Calculated properties

crystal  symmetry  case  functional  result  expt.
Si  P4<sub>3</sub>2<sub>1</sub>2  -  DFT (r2SCAN)  atomic volume 18.4 Å³ per atom  Si (Fd-3m): volume = 20.02 Å³/atom (diffraction)
IrMn  P4/mmm  +3% [110] uniaxial strain  DFT-LDA  density of states within about 0.2 eV of the Fermi energy 1.182 states/eV per atom; average Fermi velocity 4.376 10⁵ m/s; spin polarization near the Fermi level 1.73 %; uniaxial stress σ (positive in tension) 11.89 GPa  -
SrMnSbF  P4/nmm  -3% uniaxial strain along [001]  DFT (PBEsol)  net spin moment 0.00 μB per atom  -
GaB5N3P3  Amm2  -  PBE+D3(BJ)  formation energy per atom -0.05 eV atom⁻¹  -